Computed values

Sc3BiO in #221 was studied in DFT (r2SCAN) (remark: doubtful: the cell is unstable against strain in DFT), where its elastic modulus C11 equals 83.09 GPa, its elastic modulus C12 equals 107.2 GPa and its elastic modulus C44 equals 14.51 GPa.

Within hybrid DFT (HSE06), MnCN2 in #194 (fixed CoCN2 cell) is found to have an elastic modulus C11 of 310.6 GPa, an elastic modulus C12 of 213.7 GPa, an elastic modulus C13 of 298.9 GPa, an elastic modulus C33 of 701.9 GPa, an elastic modulus C44 of -138.4 GPa and a max. atomic spin moment m_s of 4.179 μ_B.

Cs2O in R-3m was studied in SevenNet-0 (machine-learned potential), where its elastic modulus C11 equals 21.34 GPa, its elastic modulus C12 equals 8.22 GPa, its elastic modulus C13 equals 0.00 GPa, its elastic modulus C33 equals 0.00 GPa and its elastic modulus C44 equals 0.00 GPa.

Y2TiPd6 in P6/mmm was studied in MACE-MPA-0 (machine-learned potential), where its elastic modulus C11 equals 158.8 GPa, its elastic modulus C12 equals 161.8 GPa, its elastic modulus C13 equals 58.32 GPa, its elastic modulus C33 equals 110.8 GPa and its elastic modulus C44 equals -3.10 GPa.

Within PET-MAD-S 1.6 (machine-learned potential), InB4P5 in R3m is found to have an elastic modulus C11 of 266.2 GPa, an elastic modulus C12 of 66.21 GPa, an elastic modulus C13 of 12.51 GPa, an elastic modulus C33 of 64.87 GPa and an elastic modulus C44 of -28.82 GPa.

Within PET-OMat-S (machine-learned potential), AuBiS2 in R-3m is found to have an elastic modulus C11 of 76.73 GPa, an elastic modulus C12 of 89.39 GPa, an elastic modulus C13 of 55.89 GPa, an elastic modulus C33 of 80.06 GPa and an elastic modulus C44 of -41.79 GPa.

Within SevenNet-0 (machine-learned potential), BaNa4Y4 in #139 is found to have an elastic modulus C11 of 29.80 GPa, an elastic modulus C12 of 7.82 GPa, an elastic modulus C13 of 14.86 GPa, an elastic modulus C33 of 25.61 GPa and an elastic modulus C44 of 4.49 GPa.

Within MACE-MPA-0 (machine-learned potential), UCu2Si2 in P4/nmm is found to have an elastic modulus C11 of 193.4 GPa, an elastic modulus C12 of 80.34 GPa, an elastic modulus C13 of 107.9 GPa, an elastic modulus C33 of 160.6 GPa and an elastic modulus C44 of -8.09 GPa.

Within PET-OMat-S (machine-learned potential), SrSc2FeO6 in #148 is found to have an elastic modulus C11 of 219.7 GPa, an elastic modulus C12 of 83.89 GPa, an elastic modulus C13 of 34.72 GPa, an elastic modulus C33 of 199.0 GPa and an elastic modulus C44 of -8.71 GPa.

Ba2ZnO3 in #164 was studied in DFT (PBEsol) (remark: doubtful: the cell is unstable against strain in DFT), where its elastic modulus C11 equals 48.48 GPa, its elastic modulus C12 equals 151.9 GPa, its elastic modulus C13 equals 69.51 GPa, its elastic modulus C33 equals 162.7 GPa and its elastic modulus C44 equals 32.10 GPa.

Al2GeO2 in #139 was studied in MACE-MPA-0 (machine-learned potential), where its elastic modulus C11 equals 124.0 GPa, its elastic modulus C12 equals 139.2 GPa, its elastic modulus C13 equals -2.36 GPa, its elastic modulus C33 equals 92.69 GPa and its elastic modulus C44 equals -26.68 GPa.

Within SevenNet-0 (machine-learned potential), Fe7Al in #225 (remark: doubtful: the cell is unstable against strain in DFT) is found to have an elastic modulus C11 of 157.8 GPa, an elastic modulus C12 of 159.9 GPa and an elastic modulus C44 of 89.52 GPa.

SiCl4 in #217 was studied in DFT (LDA), where its elastic modulus C11 equals 6.79 GPa, its elastic modulus C12 equals 8.03 GPa and its elastic modulus C44 equals 7.48 GPa.

Ti2N2O in P-3m1 was studied in DFT (r2SCAN) (remark: doubtful: the cell is unstable against strain in DFT), where its elastic modulus C11 equals 359.2 GPa, its elastic modulus C12 equals 211.8 GPa, its elastic modulus C13 equals 156.8 GPa, its elastic modulus C33 equals 282.0 GPa and its elastic modulus C44 equals 95.29 GPa.

double perovskite Ba2MnWO6 in Fm-3m was studied in DFT (PBEsol) (remark: not the ground state), where its elastic modulus C11 equals 67.76 GPa, its elastic modulus C12 equals 111.0 GPa, its elastic modulus C44 equals 76.44 GPa and its max. atomic spin moment m_s equals 4.320 μ_B. As measured, Ba2MnWO6 (Fm-3m) has an ordered moment of 4.5 μB (for Mn, give or take 0.1, at 2 K, by neutron diffraction, on a powder).

SiH4 in I-43m was studied in vdW-DF2, where its elastic modulus C11 equals 5.49 GPa, its elastic modulus C12 equals 5.24 GPa and its elastic modulus C44 equals 6.03 GPa.

Within PET-MAD-S 1.6 (machine-learned potential), PdTaF6 in #225 is found to have an elastic modulus C11 of 13.41 GPa, an elastic modulus C12 of 32.66 GPa and an elastic modulus C44 of -2.92 GPa.

LaTa2Si2 in #139 was studied in PET-OMAD-S (machine-learned potential), where its elastic modulus C11 equals 143.9 GPa, its elastic modulus C12 equals 157.1 GPa, its elastic modulus C13 equals 78.88 GPa, its elastic modulus C33 equals 213.9 GPa and its elastic modulus C44 equals 96.54 GPa.

Sr3Lu2O5Te in #123 (fixed Sr3Sc2O5Te cell) was studied in DFT (PBEsol), where its elastic modulus C11 equals 128.2 GPa, its elastic modulus C12 equals 205.1 GPa, its elastic modulus C13 equals 83.44 GPa, its elastic modulus C33 equals 127.9 GPa and its elastic modulus C44 equals 37.44 GPa.

Within PET-MAD-S 1.6+D3(BJ) (machine-learned potential), SrCuTeF in #129 (remark: doubtful: the cell is unstable against strain in DFT) is found to have an elastic modulus C11 of 114.1 GPa, an elastic modulus C12 of 30.48 GPa, an elastic modulus C13 of 45.37 GPa, an elastic modulus C33 of 66.51 GPa and an elastic modulus C44 of -23.59 GPa.

Within SevenNet-l3i5 (machine-learned potential), GdAu6Si2 in P4/mmm is found to have an elastic modulus C11 of 100.8 GPa, an elastic modulus C12 of 80.95 GPa, an elastic modulus C13 of 98.47 GPa, an elastic modulus C33 of 132.4 GPa and an elastic modulus C44 of 5.48 GPa.

Within CHGNet 0.3.0 (machine-learned potential), HfAlIr2 in Fm-3m (remark: doubtful: the cell is unstable against strain in DFT) is found to have an elastic modulus C11 of 197.3 GPa, an elastic modulus C12 of 198.3 GPa and an elastic modulus C44 of -62.12 GPa.

Within DFT (LDA), Cu2O in #225 (remark: doubtful: the cell is unstable against strain in DFT) is found to have an elastic modulus C11 of 195.2 GPa, an elastic modulus C12 of 138.2 GPa and an elastic modulus C44 of -25.37 GPa.

Within SevenNet-l3i5 (machine-learned potential), EuCuSCl in #129 is found to have an elastic modulus C11 of 45.47 GPa, an elastic modulus C12 of 43.68 GPa, an elastic modulus C13 of 35.35 GPa, an elastic modulus C33 of 60.36 GPa and an elastic modulus C44 of -142.9 GPa.